How well do first-principles methods describe Nb2CuC MAX phase?

Lattice constant a. Calculations give 3.13 Å with r2SCAN. Measurements give 3.153 Å (powder, X-ray diffraction).

Lattice constant c. Calculations give 13.16 Å with r2SCAN. Measurements give 13.587 Å (powder, X-ray diffraction).